C24H10Br2F8N4 (P-1): theory against experiment

Volume
- calculated, r2SCAN+rVV10: 11.18 Å³/atom
- experiment: 11.85 Å³/atom (150 K, diffraction)